Compound  Symmetry  System  Functional  Volume per atom [Å^3/atom]  experiment
Al2Ca6O  Fm-3m  -  r2SCAN+D3(BJ)-ATM  26  -
InAlB2P4  P3m1  -1.5% biaxial strain in the (0001) plane  SCAN+rVV10  16  -
C10H4Cl5NO2S  P-1  -  rVV10  15  volume 15.86 Å³/atom (294 K, diffraction)
NbP2 (niobium diphosphide)  C2/m  under biaxial strain of -1% in the (010) plane  HISS  15  -